We ran r²SCAN on Zr₄BN (I4̄m2) and found that its computed energy band gap is 0.0 eV.
When YbMg₂Bi₂ (P3̄m1) is calculated with HSE, the computed energy band gap is 0.8 eV. In the lab, it shows a band gap of 0.3 eV (powder, thermal gap from Arrhenius fit of intrinsic resistivity).
When Mg₃ZnTe₄ (P4̄3m) is calculated with r2SCAN0, the computed energy band gap is 3.8 eV.
When Sr₃BiN (Pm3̄m) is calculated with r²SCAN, the computed energy band gap is 0.6 eV. When it is measured, the band gap is 0.89 eV (powder, diffuse reflectance).
When LiLa₂NbO₆ (P2₁/c) is calculated with HSEsol, the computed energy band gap is 5.2 eV.
When CsZnPO4 (Pnma) is calculated with HSE, the computed energy band gap is 6.1 eV.
We ran HSE on Rb2Ta3Br9 (C2/m) and found that its computed energy band gap is 1.8 eV.
When TiCr2 (Fd-3m) is calculated with r²SCAN, the computed energy band gap is 0.0 eV.
When Sc5Se8 (C2/m) is calculated with r2SCAN+rVV10, the computed energy band gap is 0.0 eV.
When Mo4O11 (Pnma) is calculated with HSE, the computed energy band gap is 0.0 eV.
We ran HSE on Ba3SeO6 (R-3) and found that its computed energy band gap is 4.7 eV.
We ran HSE on MgCd₃Se₄ (P4̄3m) and found that its computed energy band gap is 2.0 eV.
We ran HSE on BaCuScS₃ (Cmcm) and found that its computed energy band gap is 1.8 eV. In the lab, BaCuScS3 (Cmcm) shows an optical gap of 2.06 eV (at an unstated temperature, by diffuse reflectance, on a powder).
When BeSiAsP (Cc) is calculated with G0W0 with spin-orbit coupling, the computed energy band gap is 1.9 eV.
When CaAl₂O₄ (Fd3̄m) is calculated with DD-r2SCANH, the computed energy band gap is 7.7 eV.
When Mg₃HgS₄ (P4̄3m) is calculated with r2SCAN+rVV10, the computed energy band gap is 2.4 eV.
When MgNiBr₄ (R3̄m) is calculated with HSE, the computed energy band gap is 3.5 eV.
When SrBi2Ta2O9 (I4/mmm) is calculated with G0W0 with spin-orbit coupling, the computed energy band gap is 3.2 eV. In experiments on SrBi2Ta2O9 (Cmc21), the band gap is 3.94 eV (photoconductivity).
We ran HSE on HfSi2O6 (C2/c) and found that its computed energy band gap is 7.4 eV.
When MgCd₂ZnTe₄ (I4̄) is calculated with an optimally tuned hybrid with spin-orbit coupling, the computed energy band gap is 2.3 eV.
We ran HSE on α-CdUO₄ and found that its computed energy band gap is 3.7 eV.
When AgHg₂InSe₄ (Cm) is calculated with HSE, the computed energy band gap is 0.2 eV.
When Li3RhH4 (Cmcm) is calculated with HSE06+D3, the computed energy band gap is 0.9 eV.
We ran r2SCAN+U on Ba₆YMn(BO₃)₆ (P1̄) and found that its computed energy band gap is 1.5 eV.